Computed values

YZn2P2 in P-3m1, No. 164
functional: r2SCAN
atomic volume: 18.5 Å³ per atom

La2Rh4ZnGa3 in P-4m2, No. 115
functional: r2SCAN
EFG tensor eigenvalue V_zz for La: 0.79 ×10²¹ V/m²
EFG asymmetry parameter η at the La site: 0.19
absolute value of the nuclear quadrupole coupling constant of lanthanum: 3.94 MHz
max. NQR freq. (La): 0.842 MHz
EFG tensor eigenvalue V_zz for Zn: 0.76 ×10²¹ V/m²
EFG asymmetry parameter η at the Zn site: 0.00

Cu5ZnAl4 in P4/mmm
functional: r2SCAN
atomic volume: 12.8 Å³ per atom

Cu2PuBr6 in P21/c, No. 14
functional: r²SCAN+rVV10 shifted to the HSE06 gap
refractive index at 13° from [001] at a wavelength of 589 nm: 1.77
refractive index n_b at 589 nm: 2.03
n (λ = 589 nm, E at 41° to a): 2.52

Rb2NaCrI6 in C2/m, No. 12
functional: r²SCAN+U+rVV10
formation energy: -1.19 eV/atom

CaAl3 in P63/mmc, No. 194
functional: r2SCAN
remark: metallic, and in good metals electrons carry most of the heat
bulk modulus divided by modulus of rigidity: 1.71
longitudinal wave velocity: 6.76 km s⁻¹
S-wave velocity V_S: 3.87 km s⁻¹
average sound velocity: 4.30 km s⁻¹
θ_Debye: 470 K
glass limit of κ_lat: 1.1 W/(m K)

TiCo4Si2 in P42/mnm, No. 136
functional: r2SCAN
titanium site moment: 0.34 μ_B
cobalt site moment: 1.54 μ_B
silicon site moment: -0.04 μ_B

TaRhPtCu in I-4m2, No. 119
functional: r2SCAN
lightness (L*): 77
a* value: -2
CIELAB b*: -2
chroma (C*_ab): 3

GaTi8N4 in I4/m, No. 87
functional: r2SCAN
absolute value of the nuclear quadrupole coupling constant of nitrogen: 0.282 MHz
max. NQR freq. (N): 0.273 MHz

Ca6RhGa2 in P-62m, No. 189
functional: r2SCAN
400–700 nm absorption cross section per volume of a sphere in water in the small-particle limit: 34 μm²/μm³
700–1350 nm absorption cross section per volume of a sphere in water in the small-particle limit: 5.1 μm²/μm³

α-zinc diphosphide in P43212, No. 96
functional: r2SCAN
modulus of rigidity: 47.5 GPa
Young's modulus (Y): 118 GPa
Poisson ratio: 0.24
density ρ: 3.59 g/cc
bulk modulus: 77.3 GPa
universal anisotropy index A^U: 0.23
experimental value: shear modulus 39.3 GPa (by ultrasound, on a single crystal), density 3.51 g/cm³ (tetragonal), bulk modulus 63.6 GPa (single crystal, ultrasonic velocities)

AgCoRhF6 in P312, No. 149
functional: HSE06
largest unsigned sphere-projected magnetic moment among cobalt sites: 2.66 μ_B

Na4AgPd3O8 in C2/m, No. 12
functional: r2SCAN
Pd–O nearest-neighbor distance: 2.03 Å
Ag–O nearest-neighbor distance: 2.14 Å
Na–O nearest-neighbor distance: 2.24 Å

Ca2Pd2Sn in Immm, No. 71
functional: r2SCAN
Ca 3d partial density of states at the Fermi level per eV per Ca atom: 0.29
Pd 4d partial density of states at the Fermi level per eV per Pd atom: 0.22
Sn 5s partial density of states at the Fermi level per eV per Sn atom: 0.031
Sn 5p partial density of states at the Fermi level per eV per Sn atom: 0.88

SrTi(PO4)2 in C2/c
functional: r2SCAN
electron occupation of the 3d subshell per titanium atom: 1.9
barycentre of the filled part of the Ti 3d band referenced to the valence band edge E_v: -3.77 eV
electron occupation of the 3p subshell per phosphorus atom: 1.0
barycentre of the filled part of the P 3p band referenced to the valence band edge E_v: -4.83 eV
electron occupation of the 2p subshell per oxygen atom: 5.0
barycentre of the filled part of the O 2p band referenced to the valence band edge E_v: -2.59 eV

CaLu2 in Fd-3m, No. 227
functional: r2SCAN
imaginary part of the interband dielectric function at 0.5 eV: 68
imaginary part of the interband dielectric function at 0.75 eV: 34
imaginary part of the interband dielectric function at 1 eV: 26
imaginary part of the interband dielectric function at 1.25 eV: 21
imaginary part of the interband dielectric function at 1.5 eV: 19
imaginary part of the interband dielectric function at 2 eV: 13

Ca2MnSi2 in C2/m, No. 12
functional: r2SCAN
EFG tensor eigenvalue V_zz for Mn: -1.56 ×10²¹ V/m²
EFG asymmetry parameter η at the Mn site: 0.47
absolute value of the nuclear quadrupole coupling constant of manganese: 12.5 MHz
max. NQR freq. (Mn): 3.59 MHz

ZrVZn4 in F-43m, No. 216
functional: r2SCAN
saturation magnetization: 0.36 T
spin polarization P at the Fermi energy: -33 %

Pd2AgAu3 in Fddd
functional: r2SCAN
unscreened Drude plasma frequency ħω_p: 6.14 eV
unscreened plasma energy (minimum over polarisation directions): 6.08 eV
localised surface plasmon Q factor (−ε_1/ε_2) for 633 nm light: 0.41
percentage of solar radiation absorbed by an opaque slab: 35 %
visible transmittance T_vis at a film thickness of 10 nm: 30 %
energy width ΔE of the hyperbolic window: 0.00 eV

Ta4NbMn in P4/mmm, No. 123
functional: r2SCAN
bulk modulus B: 210 GPa

C12H6Br2Cu2FeN8 in C2/c, No. 15
functional: r²SCAN+rVV10
C–H nearest-neighbor distance: 1.08 Å
C–N nearest-neighbor distance: 1.17 Å
Cu–C nearest-neighbor distance: 1.88 Å
C–Br nearest-neighbor distance: 1.88 Å
Fe–N nearest-neighbor distance: 1.90 Å

Sc4FeRu3 in I4/mmm, No. 139
functional: r2SCAN
magnetization M: 0.00 μB per atom

Sc4Ag2In5 in P2/m, No. 10
functional: r2SCAN
Sc 3d partial density of states at the Fermi level per eV per Sc atom: 1.24
Ag 4d partial density of states at the Fermi level per eV per Ag atom: 0.063
In 5s partial density of states at the Fermi level per eV per In atom: 0.035
In 5p partial density of states at the Fermi level per eV per In atom: 0.34

Ba2SnO2Se2 in I4/mmm, No. 139
functional: HSE06
calculated minimum direct band gap: 0.98 eV
calculated E_g (with SOC): 0.82 eV
calculated lowest direct energy gap with spin–orbit effects: 0.82 eV